First-principles data

Formula; Space group; Method; Remark; Result; expt.
BaYAgTe3; Cmcm; r²SCAN+rVV10; -; volume 32.0 Å³/atom; volume = 31.42 Å³/atom (diffraction)
monoclinic LaCoO3 (11-1); C2/c; DFT (r2SCAN); -; ionization potential 5.43 eV; -
cubic RbGe; P-43n; hybrid DFT (HSE06); -; calculated least direct gap 1.59 eV; -
trigonal BaSr2O3 (10-13); P-3m1; DFT (r2SCAN); -; surface energy 0.65 J/m2; -
rhombohedral GdTaC2; R-3m; DFT (r2SCAN); the magnetic order is undecided; "largest atomic moment 6.92 μB; magnetisation 0.00 T; size of the spin polarisation at Fermi level 0.00 %; lead of parallel spins over the best other order -3 meV per magnetic atom"; -
orthorhombic Zr3Cr2Ga6 (001); Pmmn; DFT-PBEsol; -; work function 4.19 eV; -
orthorhombic Cs3AuPb4; Pmmn; hybrid DFT (HSE06); -; "calculated least direct gap 1.18 eV; calculated band gap with spin-orbit coupling 0.89 eV"; -
orthorhombic CaNi2O4; Cmcm; DFT (r2SCAN); the magnetic order is undecided; "largest atomic moment 0.92 μB; magnetisation 0.34 T; size of the spin polarisation at Fermi level 100 %; lead of parallel spins over the best other order 4 meV per magnetic atom"; -
rhombohedral CoNiSi4; R-3m; DFT (r2SCAN); -; "shear modulus 88 GPa; Young's modulus 228 GPa"; -
orthorhombic Bi3FeO6; Cmc21; hybrid DFT (HSE06); -; calculated least direct gap 3.44 eV; -
tetragonal Mn3Ni; I4/mmm; DFT (r2SCAN); -; bulk modulus 111 GPa; -
B2 LuZn; Pm-3m; DFT (r2SCAN); -; formation energy -0.38 eV/atom; -
γ-ZrNiH3; -; derived from the RPA on the volume (on r²SCAN's orbitals); -; density by the RPA 6.44 g/cm³; -
zinc-blende Ge0.5Si0.5; -; r²SCAN+rVV10; -; formation energy 0.01 eV/atom; -
hexagonal Hf5AgSn3 (0001); P63/mcm; DFT-PBEsol; -; work function 3.78 eV; -
Sc3CoC4; Immm; DFT (r2SCAN); -; volume 11.1 Å³/atom; volume = 11.11 Å³/atom (293 K, diffraction)